Calculated properties

Compound & Symmetry & Case & Functional & Result & expt. \\
\hline
zinc blende SeZn & F-43m, #216 & - & LAK & mean electron mass 0.14 electron masses & electron mass = 0.14 m_e (298 K) \\
potassium tin phosphide (KSnP) & P6_3mc, #186 & - & PET-OMAD-S (machine-learned potential) & shear modulus (Hill average) 17.40 GPa; Young's modulus (Hill average) 43.73 GPa; elastic constant C11 56.25 GPa; elastic constant C12 20.48 GPa; elastic constant C13 16.86 GPa; elastic constant C33 49.33 GPa & - \\
L12 AlZr3 & - & pressurized to 4 GPa & GGA-PBEsol & volume 19.6 Å³ per atom & AlZr3 (Pm-3m) at ambient pressure: volume = 21.18 Å³/atom (diffraction) \\
MgZnSe2 & P3m1 & - & GGA-PBE & energy of formation -0.97 eV per atom & - \\
N2SiZn & R3m, #160 & +4.5% (11-20) biaxial strain & GGA-PBEsol & bulk modulus 115 GPa & - \\
CaF2 & Fm-3m & - & LDA & shear modulus (Hill average) 47.54 GPa; Young's modulus (Hill average) 123.4 GPa; elastic constant C11 186.4 GPa; elastic constant C12 59.64 GPa; elastic constant C44 39.17 GPa & shear modulus = 42.7 GPa (polycrystal, 298 K, Hill average computed from single-crystal elastic constants), Young's modulus = 111 GPa (polycrystal, conventional grain size), C11 = 164.4 GPa (cubic, single crystal, 298 K), C12 = 44.8 GPa (fluorite, single crystal, 298 K), C44 = 32.51 GPa (300 K, ultrasonic pulse-echo) \\
rock-salt CaS & Fm-3m & - & GGA-PBEsol & lattice constant a 5.639 Å; density 2.673 g/cm³; mean distance to the nearest neighbour 2.819 Å; mean distance from S to its 6 nearest neighbours 2.819 Å & a = 5.695 Å (powder, 298 K), density = 2.602 g/cm³ (rock salt, 298 K, X-ray density) \\
beryllium mercury sulfide (BeHgS2) & R3m, #160 & +3.6% [0001] uniaxial strain & LAK & volume 20.7 Å³ per atom & - \\